Bi2InSe4Cl [C2/m] | r2SCAN (remark: doubtful: it relaxed to a cell whose proportions differ from the given one's by over 8%) | formation energy: -0.63 eV/atom
CuV7 [I4/mmm] | PET-OMAD-S (machine-learned potential) | formation energy: 0.06 eV/atom
Ce4Pt3AuIn2 [Amm2] | PBEsol (remark: without LO-TO splitting) | highest zone-center phonon frequency: 160 cm-1
C18Br6 [Fdd2], P = 3 GPa | HSE06+D3(BJ) | volume: 16.4 Å³/atom; vs experiment: C18Br6 (Fdd2) at ambient pressure: volume 19.28 Å³/atom (150 K, diffraction)
Sb3SeS [Cmcm] | BEEF-vdW (remark: doubtful) | density of states within about 0.2 eV of the Fermi level: 0.395 states/eV per atom
Mo6NiTa2 [C2/m] | PBEsol | density of states within about 0.2 eV of the Fermi level: 0.935 states/eV per atom
ZnPt2Fe [P4/mmm] | LDA | density of states within about 0.2 eV of the Fermi level: 0.498 states/eV per atom | mean Fermi velocity: 5.368 10⁵ m/s | spin polarisation near the Fermi level: -37.41 % | largest spin moment on one atom: 2.838 μB | orbital moment of the most magnetic element: 0.094 μB
oxygen (O) [Cmme] | LDA | bulk modulus: 19 GPa; vs experiment: O (solid): bulk modulus 2.2 GPa